Calculated properties

Task: estimate the PET-OMat-S (machine-learned potential) result for V3Ir3Ge2Si (space group P-62m).
Answer: C44 83.30 GPa, νH 0.298, vL (polycrystal) 5.093 km s⁻¹, polycrystalline shear wave velocity 2.729 km s⁻¹ and elastic Debye temperature θD 370.7 K

Task: estimate the r2SCAN+D3(BJ) result for C26H10F4S4 (space group P2_1/c) (at 1.5 GPa).
Answer: cell length a 3.635 angstrom, b lattice parameter 12.10 angstrom, unit-cell parameter c 20.98 angstrom, ρ 1.922 g/cc, average nearest-neighbour interatomic distance 1.269 angstrom and shortest S–X distance (X in the first shell) 1.702 angstrom

Task: estimate the SevenNet-0 (machine-learned potential) result for CeAg3As2 (space group P-3m1).
Answer: enthalpy of formation -0.42 eV/atom

Q: What does rVV10 give for C7H5As (space group Pc)?
A: The enthalpy of formation is 0.20 eV/atom.

Task: estimate the rev-vdW-DF2 result for W3MoSe4Te4 (space group Pm) (-1.5% biaxial strain in the (001) plane).
Answer: DOS near EF (about ±0.4 eV) 0.299 states/eV per atom, energy difference ΔE with respect to the unstrained lattice 6.479 meV per atom and average of the two in-plane principal stresses (tension taken as positive) -2.813 GPa

Task: estimate the TASK result for Ge3S2Se2Te2 (space group P3m1).
Answer: theoretical E_gap 0.00 eV

Task: estimate the r2SCAN+D3(BJ) result for C3H5ClN2Se (space group P2_1/c) (remark: doubtful).
Answer: effective mass of electrons 2.47 m0

Task: estimate the HSE06+D3(BJ) result for C26H17F2NO4 (space group P-1) (at 6 GPa) (remark: doubtful: the cell isn't fully relaxed).
Answer: lowest optical-branch frequency at the BZ center (negative for an imaginary mode) 48.08 cm⁻¹

Task: estimate the DFT-PBEsol result for GdNi2Ge2 (space group I4/mmm).
Answer: ρ 8.825 g/cc, average nearest-neighbour interatomic distance 2.489 angstrom, cell length a 4.032 angstrom, unit-cell parameter c 9.718 angstrom and avg. NN distance at the Ni site (4 neighbors) 2.333 angstrom
Measurements on it find a = 4.063, c = 9.783 Å (CeAl2Ga2 type).

Task: estimate the DFT (LDA) result for SiF4 (silicon(IV) fluoride) (space group I-43m).
Answer: mean atomic volume 13.1 Å³/atom
Measurements on it find a volume of 15.83 Å³/atom (diffraction).

Q: What does WC give for Al4N2AsSb (space group P-4m2) (remark: doubtful: it includes the strain energy of another functional's geometry)?
A: The enthalpy of formation is -0.47 eV/atom.

Task: estimate the TM result for HfAl2F8 (space group C2/m) (+2% biaxial strain in the (010) plane) (remark: doubtful).
Answer: effective mass of electrons 7.24 m0